Computed values

DFT (PBEsol) gives Sc2PAlO6 (space group R3) an atomic volume of 11.2 Å³ per atom.
DFT (PBEsol) predicts that ordered GeS<sub>0.25</sub>Te<sub>0.75</sub> (space group R3m, no. 160) has an atomic volume of 25.0 Å³ per atom.
r2SCAN meta-GGA predicts that Nb<sub>4</sub>HgC<sub>2</sub>As (space group P-6m2, no. 187) has an atomic volume of 15.1 Å³ per atom.
PET-OMat-S (machine-learned potential) predicts that Ta2Se3 (space group P21/m) (+1.5% biaxial strain in the (001) plane) has an atomic volume of 20.9 Å³ per atom.
PET-OMAD-S (machine-learned potential) gives Ag<sub>2</sub>Tl (space group Cmcm, no. 63) an atomic volume of 19.5 Å³ per atom.
HSE06+D3 gives C<sub>6</sub>H<sub>5</sub>BrN<sub>2</sub> (space group P-1, no. 2) an atomic volume of 12.5 Å³ per atom.
PET-OMAD-S (machine-learned potential) gives NiAs-type MgS an atomic volume of 17.5 Å³ per atom. Experiment gives MgS (Fm-3m) a volume of 17.61 Å³/atom (diffraction).
PET-OMat-S (machine-learned potential) gives Zr<sub>3</sub>PbC (space group Cmcm, no. 63) an atomic volume of 19.6 Å³ per atom.